## Ti2ZrMoS8 (P2/m)
r²SCAN+rVV10 results
remark: doubtful
shear modulus (Hill average): 25.12 GPa
Young's modulus (Hill average): 62.04 GPa
Poisson's ratio (Hill average): 0.235

## PSb₂Sc₄Si (P3̄m1, no. 164)
MACE-MPA-0 (machine-learned potential) results
shear modulus (Hill average): 29.05 GPa
Young's modulus (Hill average): 76.79 GPa
elastic constant C11: 93.36 GPa
elastic constant C12: 49.29 GPa
elastic constant C13: 67.63 GPa
elastic constant C33: 97.29 GPa

## Ba₂Br₆Sr (P6̄2m, no. 189)
SevenNet-l3i5 (machine-learned potential) results
shear modulus (Hill average): 11.03 GPa
Young's modulus (Hill average): 29.43 GPa
elastic constant C11: 44.31 GPa
elastic constant C12: 26.81 GPa
elastic constant C13: 20.92 GPa
elastic constant C33: 41.11 GPa

## TiW2Mo4Al (R3m), R3m order with 75% unlike pairs
EAM (force field) results
shear modulus (Hill average): 93.53 GPa
Young's modulus (Hill average): 243.9 GPa
highest zone-centre vibration of the computed cell: 280.9 cm⁻¹
energy relative to the R-3m order with 100% unlike pairs: -32.65 meV/atom
Poisson's ratio (Hill average): 0.304
longitudinal speed of sound in a polycrystal: 5.612 km/s

## Cd₂HgS₃ (Imm2, no. 44)
GAM results
shear modulus (Hill average): 17.03 GPa
Young's modulus (Hill average): 45.44 GPa
Poisson's ratio (Hill average): 0.334
longitudinal speed of sound in a polycrystal: 3.602 km/s
transverse speed of sound in a polycrystal: 1.799 km/s

## As₂BiLa₄Te (Imma, no. 74)
PET-OMat-S (machine-learned potential) results
shear modulus (Hill average): 30.44 GPa
Young's modulus (Hill average): 77.57 GPa
highest zone-centre vibration of the computed cell: 154.0 cm⁻¹
energy relative to the P2/m order: 30.37 meV/atom
Poisson's ratio (Hill average): 0.274
longitudinal speed of sound in a polycrystal: 3.839 km/s

## wurtzite HgTe (P6₃mc, no. 186)
r²SCAN results
shear modulus (Hill average): 13.25 GPa
Young's modulus (Hill average): 35.76 GPa
elastic constant C11: 58.32 GPa
elastic constant C12: 33.87 GPa
elastic constant C13: 25.47 GPa
elastic constant C33: 70.91 GPa
lab value: HgTe (F-43m): shear modulus = 14.7 GPa, Young's modulus = 39.4 GPa (290 K, Hill average from single-crystal stiffnesses)

## AlGa₂LaO₆ (R3̄, no. 148)
MACE-MPA-0 (machine-learned potential) results
shear modulus (Hill average): 57.50 GPa
Young's modulus (Hill average): 151.3 GPa
elastic constant C11: 261.1 GPa
elastic constant C12: 105.5 GPa
elastic constant C13: 66.72 GPa
elastic constant C33: 237.2 GPa